| compound | space group | expt. | theory | r2SCAN+SOC band gap [eV] |
|---|---|---|---|---|
| CuI | P4/nmm | CuI (F-43m): band gap = 2.95 eV | r2SCAN with spin-orbit coupling | 1.85 |
| BaSb$_2$O$_4$ | C2/m, monoclinic | - | r2SCAN with spin-orbit coupling | 3.43 |
| LiI$_3$ | P4$_2$/m, tetragonal | - | r2SCAN with spin-orbit coupling | 1.44 |
| Aurivillius-phase barium bismuth tantalate | I4/mmm, tetragonal | - | r2SCAN with spin-orbit coupling | 2.16 |
| TlGe$_2$IBr$_4$ | I4/mcm, tetragonal | - | r2SCAN with spin-orbit coupling | 1.59 |
| K$_3$InSbAs | Pmc2$_1$, orthorhombic | - | r2SCAN with spin-orbit coupling | 0.19 |
| K$_5$Sn$_2$Bi$_2$H$_3$ | P3m1, trigonal | - | r2SCAN with spin-orbit coupling | 0.14 |
| Cs$_2$Pb$_2$Si$_4$O$_{11}$ | C2, monoclinic | - | r2SCAN with spin-orbit coupling | 3.72 |
| TlGeI2Cl | Cc | - | r2SCAN with spin-orbit coupling | 0.91 |
| BaGaGeH | P3m1, trigonal | - | r2SCAN with spin-orbit coupling | 0.57 |
| lead bismuth oxyiodide | Cmcm, orthorhombic | PbBiO2I (tetragonal, I4/mmm): band gap = 1.92 eV (powder, UV-Vis diffuse reflectance) | r2SCAN with spin-orbit coupling | 2.10 |
| NaMgSb | F-43m, cubic | - | r2SCAN with spin-orbit coupling | 1.53 |